Simulation summary

Calculations on LuMg2AlTe5 (space group P-3m1) with r2SCAN+rVV10 yield a density of 5.51 g/cm³, a cohesive energy of 3.72 eV/atom and a states at Fermi level of 0.079 per eV per atom.
With DFT-r2SCAN, we obtain for Ba3Pd8Ge8 (space group C2) (no spin) a formation energy of -0.51 eV/atom.
With DFT-r2SCAN, we obtain for CdClF (space group P31m) a formation energy of -1.85 eV/atom.
With DFT-r2SCAN, we obtain for Ca2AuBi (space group Fm-3m) a Bader charge of Au of -1.27 e.
With r2SCAN+U, we obtain for CuNiF5 (space group C2) a volume of 10.9 Å³/atom.
With DFT-r2SCAN, we obtain for Li3AlB2C2 (space group P3m1) a volume of 9.6 Å³/atom.
Calculations on KCaGeSe3 (space group Cm) with DFT-PBE yield a magnetic moment of 0.00 μB/atom.
With DFT-r2SCAN, we obtain for MnAuAl (space group I4mm) a formation energy of -0.28 eV/atom.
With DFT-r2SCAN, we obtain for Cs2CuFeCl6 (space group I4/mmm) a volume of 25.8 Å³/atom.
Calculations on MnRu3C (space group Pm-3m) with DFT-PBE yield a largest atomic moment of 3.65 μB, a magnetisation of 0.55 T, a size of the spin polarisation at Fermi level of 61 % and a lead of parallel spins over the best other order of 168 meV per magnetic atom.
With r2SCAN+rVV10, we obtain for Gd7FeI12 (space group R-3) a density of 6.10 g/cm³ and a cohesive energy of 3.99 eV/atom.
Calculations on GeTe (space group Pnma) with r2SCAN+D4 yield a volume of 28.1 Å³/atom. Measurements on GeTe (Fm-3m) find a volume of 27.16 Å³/atom (diffraction).
Calculations on NaYSe2 (space group C2/m) with DFT-r2SCAN yield a density of 4.45 g/cm³ and a cohesive energy of 4.52 eV/atom.
Calculations on CuFe3S5 (space group P2_1) with DFT-r2SCAN yield a density of 3.61 g/cm³, an energy above competing phases of 38 meV/atom and a cohesive energy of 4.13 eV/atom.
With r2SCAN linear response, we obtain for cubic CoO (space group Fm-3m) a magnon bandwidth by linear response of 107 meV and a Curie-Weiss temperature by linear response of -150 K. When it is measured, the Curie-Weiss temperature is -330 K (fcc magnetic ion lattice).
Calculations on Na2PdO2 (space group Cmc2_1) with PET-MAD, harmonic (on a structure that the potential relaxed and DFT didn't) yield a lowest optical phonon at Γ (negative if imaginary) by a learned potential of -23 cm⁻¹, a highest phonon at Γ without the LO shift by a learned potential of 555 cm⁻¹, a lowest phonon among the waves that double the cell (negative if imaginary) by a learned potential of -17 cm⁻¹, a most imaginary phonon (negative, or 0 if there is none) by a learned potential of -23 cm⁻¹ and a top of the phonon spectrum by a learned potential of 599 cm⁻¹.
Calculations on LuHfNbO6 (space group P2_1) with DFT-r2SCAN yield a volume of 11.3 Å³/atom.
With DFT-r2SCAN, we obtain for CsPSO6 (space group P2_1/m) a density of 3.62 g/cm³, an energy above competing phases of 71 meV/atom and a cohesive energy of 4.53 eV/atom.
Calculations on LaSbAs (space group Cmce) with r2SCAN+rVV10 yield a formation energy of -1.19 eV/atom.
With DFT-r2SCAN, we obtain for SmAgTe2 (space group P-3m1) a volume of 29.7 Å³/atom.
With DFT-HSE06, we obtain for Li2AgSb (space group F-43m) a magnetic moment of 0.00 μB/atom.
With DFT-r2SCAN, we obtain for TcMn6Ir6 (space group I4/mmm) a theoretical band gap of 0.00 eV.
With HSEsol, we obtain for Li2CdSnSe4 (space group Pmn21) a volume of 25.5 Å³/atom. Experiment gives Li2CdSnSe4 (Pna21) a volume of 25.80 Å³/atom (293 K, diffraction).
Calculations on URuGa (space group P-62m) (NSP calculation) with DFT-r2SCAN yield a volume of 17.9 Å³/atom.